compound & space group & system & theory & remark & result & lab value \\
\hline
Pb$_{2}$TiSnO$_{6}$ & P4/mmm & - & SevenNet-l3i5 (machine-learned potential) & - & E$_{f}$ -1.82 eV atom⁻¹ & - \\
RuCo$_{2}$NiSi$_{8}$ & C2/m & - & DFT-PBE & - & lattice parameter a 12.86 Å; unit cell dimension b 3.823 Å; lattice parameter c 6.683 Å; theoretical density 5.152 g/cm³; average nearest-neighbor distance 2.325 Å; lattice angle β of the conventional cell 99.72 degrees & - \\
tin ditelluride & I-42d & - & DFT (r2SCAN) & doubtful: it includes the strain energy of another functional's geometry & E$_{f}$ -0.13 eV atom⁻¹ & - \\
LuLiH2F2 & R3m & - & PBE+D3(BJ) & - & mean atomic volume 11.5 Å3/atom & - \\
ordered Sn$_{0.5}$Ge$_{0.5}$S$_{0.75}$Te$_{0.25}$ & - & two-dimensional (2D) nanosheet & PET-MAD-S 1.6 (machine-learned potential) & doubtful: it includes the strain energy of another functional's geometry & E$_{f}$ -0.24 eV atom⁻¹ & - \\
Sr$_{2}$RuO$_{2}$S$_{2}$ & Imm2 & under biaxial strain of +1% in the (001) plane & SevenNet-l3i5 (machine-learned potential) & - & energy difference ΔE with respect to the unstrained lattice 1.833 meV/atom; mean in-plane normal stress in the tension-positive convention 1.481 GPa & - \\
CuGaI$_{4}$ & I-4 & +2.25% equibiaxial strain in (001), other strain components zero & DFT-PBE & - & energy difference ΔE with respect to the unstrained lattice 1.413 meV/atom; mean in-plane normal stress in the tension-positive convention 0.186 GPa & - \\
HgAlGaS4 & P2 & +3% shear strain between [010] and [100] & DFT-PBEsol & - & average nearest-neighbor distance 2.307 Å; shortest Hg–X distance (X in the first shell) 2.532 Å; distance from mercury to the furthest atom in its first coordination sphere 2.551 Å & - \\
Ba$_{2}$TiSnO$_{6}$ & Amm2 & uniaxially strained by +2.4% along [100], zero transverse strain & DFT-PBEsol & - & average electron effective mass 0.37 mₑ & - \\
niobium monoarsenide & I4$_{1}$md & - & DFT (r2SCAN) & - & K$_{0}$ 172 GPa & bulk modulus = 180 GPa (tetragonal, high-pressure XRD) \\
Ti2Zn & I4/mmm & on the lattice of Hf2Zn & DFT-PBE & - & elastic constant C$_{13}$ 32.47 GPa; elastic constant C$_{33}$ 53.44 GPa; elastic constant C$_{44}$ 65.39 GPa; Drude plasma energy ħω_p averaged over directions 3.251 eV; Drude plasma frequency for light polarized in the basal plane 3.439 eV; unscreened plasma frequency along c 2.837 eV & - \\
zirconium(IV) sulfide & P-3m1 & at 3 GPa & DFT (LDA) & - & VRH shear modulus G 41.68 GPa; Hill Young's modulus E$_{H}$ 103.2 GPa; elastic constant C$_{11}$ 168.1 GPa; elastic constant C$_{12}$ 37.65 GPa; elastic constant C$_{13}$ 25.04 GPa; elastic constant C$_{33}$ 99.68 GPa & - \\